Computed values

[DFT-r2SCAN] RuTa11N12 (R32): calculated density = 14.55 g/cc, decomposition energy ΔEd (compound minus competing phases) = 114 meV/atom, E_coh = 7.48 eV per atom, density of states at the Fermi energy = 0.10 per eV per atom
[r2SCAN, with a core hole] AgZnGaTe3 (Cm), element: Te: mean Te 3d5/2 core-level binding energy from core-hole calculations = 572.90 eV, ΔEB of Te 3d5/2 (max − min over sites) = 0.49 eV
[DFT-r2SCAN] NaYAu2 (Fm-3m), spin-restricted: formation energy from the elements = -0.6 eV per atom
[DFT-r2SCAN] Sr8Rh16B16F (C2), spin-restricted: formation energy from the elements = -0.7 eV per atom
[r2SCAN+rVV10] MgHg4O5 (I-4m2), (112) surface: surface energy = 0.7 J/m²
[DFT-r2SCAN] Lu2Ni2Zn (Immm): atomic volume = 17 Å³/atom
[DFT-r2SCAN] SmRh3Si2 (P6/mmm): atomic volume = 16 Å³/atom
[DFT-HSE06] UH3CPO5 (P-1): calculated VBM–CBM gap = 4.7 eV
[DFT-r2SCAN] double perovskite Sr2ScNbO6 (P2_1/c): K0 = 162 GPa
[DFT-r2SCAN] Pt2Cu2Be (I4/mmm), (105) surface, slab: large: r²SCAN adsorption energy of H = -0.559 eV
[DFT-r2SCAN] CaAl2Si2 (I4/mmm), (114) surface: work function Φ = 3.5 eV
[DFT-r2SCAN] (021) Hf2ZrAs surface (Cmcm): work function Φ = 3.8 eV
[DFT-r2SCAN] BaZr2F10 (C2/c): modulus of rigidity = 16 GPa, Young's modulus of elasticity = 42 GPa
[DFT-r2SCAN] In31RuO32 (I4mm): modulus of rigidity = 27 GPa, Young's modulus of elasticity = 75 GPa
[r2SCAN+rVV10] SrMg2Bi2 (P-3m1): modulus of rigidity = 26 GPa, Young's modulus of elasticity = 64 GPa
[DFT-r2SCAN] (10-11) NbN surface (P-62m): surface energy = 2.4 J/m²
[DFT-r2SCAN] Ba6ThO8 (Fm-3m): net magnetization = 0.0 μ_B/atom
[RPBE] (103) ScCu2Si2 surface (I4/mmm) (remark: on (103), next to Cu, Sc and Si): DFT-RPBE energy of side-by-side N2 dissociation products = -0.15 eV
[DFT-r2SCAN] ErBi2O4I (P4/mmm): atomic volume = 18 Å³/atom [experimental value: volume = 18.07 Å³/atom (diffraction)]
[DFT-r2SCAN] Mg6AgTl (P-6m2), H at an interstitial site (H(i)): change in total magnetic moment of the cell on adding one H atom = 0.00 Bohr magnetons
[r2SCAN+rVV10] K2Ba8O8(O2) (P1): K0 = 51 GPa
[DFT-r2SCAN] Hf2TcRu (Fm-3m), (110) surface: surface energy = 2.6 J/m²
[r2SCAN+U] Y3CuO6 (P-1): atomic volume = 13 Å³/atom
[DFT-r2SCAN] YZrRh2 (Fm-3m): modulus of rigidity = 26.3 GPa, Young's modulus of elasticity = 74.2 GPa
[derived from HSE06, and from the study of doping limits (r2SCAN+rVV10, against HSE06's band edges)] MgHgSi2P4 (I-4): doping-limit window width = 1.44 eV
[r2SCAN+U] Ni2SiO4 olivine: formation energy from the elements = -2.0 eV per atom [experimental value: formation enthalpy = -2.041 eV/atom (298 K, from 800-1100 C equilibria, heat capacity assumed equal to Fe2SiO4, CO/CO2 equilibrium)]
[the study of a defect (r2SCAN+rVV10, along one configuration coordinate)] Mg4Se3S (R3m), N on Se's site: full width at half height of the defect luminescence band at 300 K = 0.45 eV, Huang-Rhys factor of the defect = 14.8
[DFT-r2SCAN] Sr2IrTaO6 (C2/m): atomic volume = 13 Å³/atom
[HSEsol] Li24CoNb7O32 (Cm) (remark: the magnetic order is undecided): net magnetization = 0.0 μ_B/atom
[DFT-r2SCAN] Ta2NbC2 (C2/c), (11-1) surface: work function Φ = 3.6 eV
[r2SCAN+rVV10] (110) As4S4 surface (C2/c): surface energy = 0.2 J/m²
[DFT-r2SCAN] (10-1) Pd4GaGe3 surface (Pm): surface energy = 1.3 J/m²